First-principles data

At the HSE06 level, a sheet of indium monosulfide shows a theoretical Eg of 2.84 eV.

At the PW91 level, trigonal Al1 Cu2 O4 Sc1 (No. 164) ((1,1) superlattice) (remark: doubtful) shows a directionally averaged hole effective mass (harmonic mean) of 1.349 m₀.

At the TPSS level, monoclinic Co1 Fe1 P1 S1 Sb2 (No. 6) ((1,1) superlattice) (remark: doubtful: it includes the strain energy of another functional's geometry) shows an E_f of -0.26 eV atom⁻¹.

According to revTPSS, trigonal Cd1 Hg1 S4 Zn2 (No. 156) ((1,1) superlattice) has a theoretical Eg of 0.94 eV.

According to LDA, monoclinic Bi2 Na2 S3 Te1 (No. 8) has an average volume per atom of 24.8 Å³ per atom.

At the PBE+D3(BJ) level, ZrBr2Cl2 (P-1) (1 + 1 superlattice) shows a density ρ of 3.531 g/cc, an average distance from each atom to its closest neighbor of 2.459 angstrom, a cell parameter a of 6.374 angstrom, a lattice parameter b of 6.576 angstrom, a lattice constant c of 7.653 angstrom and a mean nearest-neighbour distance of Cl of 2.419 angstrom.

According to HSE06@PBE, a sheet of Bi1 Sb1 Sn1 Te4 (bilayer, 180° twist, Te on top of Sb) has a theoretical Eg of 0.73 eV.

At the MACE-MPA-0 (machine-learned potential) level, tetragonal In2 N1 Sb1 (No. 115) (remark: doubtful: it relaxed to a cell whose proportions differ from the given one's by over 8%) shows an E_f of 0.19 eV atom⁻¹.

According to PBE, a sheet of S1 Se1 W1 (bilayer, 180° twist, S above a hollow site) has a theoretical Eg^dir of 1.154 eV.

According to PBE, a sheet of germanium diselenide (bilayer, parallel stacking, Se above subsurface Se) has a mean density of states in a window of roughly ±0.2 eV centred on EF of 0.257 states/eV per atom.

According to PBE, a sheet of InGaO2 (two layers, turned 180°, O over a hollow) (remark: doubtful) has an ionisation energy of 7.36 eV.

At the WC level, Cd4S2TeSe (Pm) (1 + 1 superlattice) (remark: doubtful: the gap is so narrow that the bands may be inverted) shows an electron band mass of 0.06 m₀.

According to LDA, a sheet of Bi2 Se2 Te1 (2L, θ = 180°, Se atop Se) has an ionisation energy of 5.93 eV.

At the PBEsol level, Zn2Cd2S2TeSe (Fmm2) (1 + 1 superlattice) shows an average distance from Zn to its 4 nearest neighbors of 2.449 angstrom.

At the PBE level, triclinic Mg1 S6 Si2 Zn1 (No. 1) ((1,1) superlattice) shows an electron band mass of 0.67 m₀.

At the LAK level, trigonal Cd4 S1 Se2 Te1 (No. 156) ((1,1) superlattice) (remark: doubtful: it includes the strain energy of another functional's geometry) shows an E_f of -0.75 eV atom⁻¹.

At the PBE+D3 level, KNaLi2Cl2I2 (R3m) (2 + 2 superlattice) shows an average volume per atom of 27.1 Å³ per atom.

At the PBE level, hexagonal Ag1 Cd1 (No. 187) ((3,3) superlattice) shows an average volume per atom of 19.8 Å³ per atom. In the lab, Ag1 Cd1 (Pm-3m) shows a volume of 18.46 Å³/atom (diffraction).

According to EAM (force field), trigonal Co1 Cu3 Ni1 Pt1 (No. 156) ((1,1) superlattice) has an average volume per atom of 11.9 Å³ per atom.

At the TASK level, 2H-barium manganite (No. 194) (remark: not the ground state) shows a magnetic moment per atom of 0.60 μB per atom.

According to SevenNet-l3i5 (machine-learned potential), orthorhombic Al1 N3 Y2 (No. 71) has an E_f of -1.33 eV atom⁻¹.

At the HSE06@PBE level, monoclinic Ge1 Mg1 N4 Si1 Sn1 (No. 8) ((1,1) superlattice) shows a theoretical Eg of 1.73 eV.

At the PBE level, a sheet of iron(II) iodide (bilayer, parallel stacking, I above subsurface I) shows a mean density of states in a window of roughly ±0.2 eV centred on EF of 1.322 states/eV per atom, a near-EF spin polarization of -99.99 % and a max. atomic spin moment ms of 3.286 μ_B.

At the PBE+D3(BJ) level, a sheet of Bi2Te3 (two layers, turned 180°, Te over a deeper Te) (remark: doubtful) shows an ionisation energy of 4.93 eV.

At the RPBE level, Rh2SiGe (P21/c) (2 + 2 superlattice) (remark: doubtful: it includes the strain energy of another functional's geometry) shows an E_f of -0.59 eV atom⁻¹.

According to r2SCAN, CsRbBr2 (P4/mmm) (1 + 1 superlattice) has an average volume per atom of 37.8 Å³ per atom.

According to MACE-MPA-0 (machine-learned potential), A15 trivanadium silicide (No. 223) has an E_f of -0.46 eV atom⁻¹. Experiment gives it a formation enthalpy of -36.9 kcal/mol, or -0.4 eV/atom (298 K).

At the rVV10 level, trigonal S1 Se3 W2 (No. 164) shows a density ρ of 8.532 g/cc, an average distance from each atom to its closest neighbor of 2.531 angstrom, a cell parameter a of 3.316 angstrom, a lattice constant c of 26.03 angstrom and an average distance from W to its 6 nearest neighbors of 2.541 angstrom.

At the PBE+D3(BJ) level, a sheet of zirconium ditelluride (bilayer, parallel stacking, Te above subsurface Te) shows a WF of 4.88 eV.

At the LDA level, a sheet of zirconium disulfide (bilayer, 0° twist, S atop Zr) shows an electron affinity of 5.69 eV.

According to LDA, a sheet of indium monotelluride has an ionisation energy of 5.54 eV.

At the optB88-vdW level, hexagonal lanthanum oxide shows a theoretical Eg of 3.84 eV. In the lab, it shows a band gap of 5.5 eV.